## orthorhombic SnSeS [Imma, orthorhombic], (110) facet, 10.8 Å thick
LDA results
EA: 5.58 eV

## In₂Ga₄SeS₅, freestanding sheet
r2SCAN results
remark: doubtful
EA: 4.23 eV

## HfSSe [P3m1], sheet, 2 layers
PBE results
remark: doubtful
EA: 5.10 eV

## SnZrS4, sheet
RPBE results
EA: 6.09 eV

## trigonal Hf₂ZrS₆ [P3̄1m, trigonal], freestanding sheet, 1 layer thick
LDA results
EA: 5.50 eV

## chalcopyrite MgSiP2 [I-42d], (110) surface, 8.1 Å film
PBE results
EA: 4.27 eV

## monoclinic Ge₂SSe [P2₁/m, monoclinic], freestanding sheet, 1 layer thick
LDA results
EA: 3.67 eV

## TiO₂(B), (110) facet, 3.6 Å thick
PBEsol results
EA: 4.34 eV
experiment: TiO2 (phase not stated): electron affinity = 4.8 eV (single crystal, (110) face, derived from measured work function minus bulk Fermi level depth, UPS and conductivity)

## monoclinic In₂GaAlSb₄ [Cm, monoclinic], (010) facet, 4.5 Å thick
PBE results
EA: 3.79 eV

## orthorhombic MgSn₂O₃ [Cmc2₁, orthorhombic], freestanding sheet, 1 layer thick
PBE+D3(BJ) results
EA: 3.64 eV

## Bi2STe2, sheet
revPBE+D3(BJ) results
EA: 4.30 eV

## β-InSe, freestanding sheet, 1 layer thick
PBE+D4 results
EA: 4.49 eV
experiment: InSe (layered, R3m): electron affinity = 4.45 eV (few layers)